First-principles data

rSCAN run on trigonal InGaAl2N4 [P3m1], 1/1 SL finished: calculated band gap = 1.68 eV
SevenNet-0 (machine-learned potential) run on tetragonal MgZnCd2O4 [P-4m2], 1/1 SL finished: elastic constant C44 = 42.92 GPa, Poisson's ratio (Hill average) = 0.378, longitudinal speed of sound in a polycrystal = 5.198 km/s, transverse speed of sound in a polycrystal = 2.303 km/s, elastic Debye temperature = 316.9 K
PET-MAD-S 1.6 (machine-learned potential) run on orthorhombic TaWMo4 [Cmme], 2/2 SL finished: volume = 16.1 Å³/atom
PBE+D3(BJ) run on triclinic ZrTiCl8 [P-1], 2/2 SL (remark: doubtful) finished: hole mass (harmonic mean over directions) = 1.751 m_e
LDA run on InGaSe2, 2D sheet, 180°-twisted bilayer, Se-on-Se stacking (remark: doubtful) finished: electron affinity = 4.74 eV
PBEsol run on tetragonal GaAlAsP [P-4m2], 4/4 SL finished: hole mass (harmonic mean over directions) = 0.243 m_e
PBE run on tetragonal TiCuNiAl [P4mm] finished: volume = 13.4 Å³/atom
WC run on TiMoGe2 [P-6m2] finished: volume = 15.6 Å³/atom
GLLB-SC run on MoWS3Se [P3m1], 2 + 2 superlattice finished: hole mass (harmonic mean over directions) = 0.816 m_e
PBE run on aluminium antimonide (AlSb) finished: hole mass (harmonic mean over directions) = 0.163 m_e; vs observed: hole mass 0.4 m_e (zincblende, 300 K)
PBEsol run on trigonal SnSiGe2 [P3m1] finished: density of states within about 0.4 eV of the Fermi level = 0.093 states/eV per atom
PBE+D3(BJ) run on stannic sulfide (SnS2), 2D sheet, parallel bilayer, S-on-S stacking finished: electron affinity = 5.24 eV
PET-OMat-S (machine-learned potential) run on Ni4SiGe3 [Pm] finished: formation energy = -0.33 eV/atom
rev-vdW-DF2 run on GeSb2Se4, 2D sheet, 180°-twisted bilayer with Se directly above non-interfacial Se (remark: doubtful) finished: work function = 5.79 eV
r2SCAN run on tetragonal Mg2SeS [P4/nmm], 2/2 SL finished: density = 3.492 g/cm³, mean distance to the nearest neighbour = 2.592 Å, lattice constant a = 3.775 Å, lattice constant c = 10.65 Å, mean distance from Se to its 6 nearest neighbours = 2.697 Å, mean distance from S to its 6 nearest neighbours = 2.638 Å
PBE0 run on tetragonal NaInSe2 [I-42d] finished: calculated band gap = 3.05 eV
PBEsol run on silicon ditelluride (SiTe2), 2D sheet, 180°-twisted bilayer, Te-on-Te stacking finished: density of states within about 0.2 eV of the Fermi level = 0.453 states/eV per atom
r2SCAN run on tetragonal SrBaZr2O6 [P4/mmm] finished: lattice constant a = 4.178 Å, lattice constant c = 8.356 Å, density = 5.731 g/cm³, mean distance to the nearest neighbour = 2.253 Å, mean distance from Zr to its 6 nearest neighbours = 2.089 Å
PBEsol run on tetragonal NiRuSi4 [P4/nmm], 2/2 SL finished: density of states within about 0.4 eV of the Fermi level = 0.358 states/eV per atom
PBE run on tetragonal Cs2Sn2IBrCl4 [P4/mmm], 2/2 SL finished: formation energy = -1.39 eV/atom
PBE run on cubic perovskite lanthanum aluminium oxide finished: lattice constant a = 3.811 Å, density = 6.418 g/cm³, mean distance to the nearest neighbour = 2.063 Å, mean distance from Al to its 6 nearest neighbours = 1.905 Å; vs observed: a = 3.78 Å (perovskite); LaAlO3 (perovskite, R-3c): density 6.532 g/cm³ (from unit-cell volume)
PBEsol run on tetragonal FeCoPt [I4mm] finished: formation energy = -0.05 eV/atom
vdW-DF-cx run on rhombohedral palladous chloride (PdCl2) [R-3m] finished: volume = 20.1 Å³/atom; vs observed: PdCl2 (Pnnm): volume 23.33 Å³/atom (diffraction)
r2SCAN run on hexagonal LiCdB2 [P-6m2], 1/1 SL finished: calculated band gap = 0.00 eV